First-principles data

Formula  Space group  Case  Theory  Theoretical bandgap [eV]  experimental value
ordered Mg₀.₆Zn₀.₄S₀.₈Te₀.₂  P1, #1  -  HSE  3.50  -
HfNb2S6  P-31m  -  HSE03+SOC  0.00  -
ordered In₀.₅Al₀.₅P  P3m1, #156  -2.25% [0001] uniaxial strain  HSE  2.28  In0.5Al0.5P (zincblende random alloy, F-43m): smallest direct gap 2.6 eV (film, low-temperature optical absorption)
XeF₂  I4/mmm, #139  -  LDA  2.32  -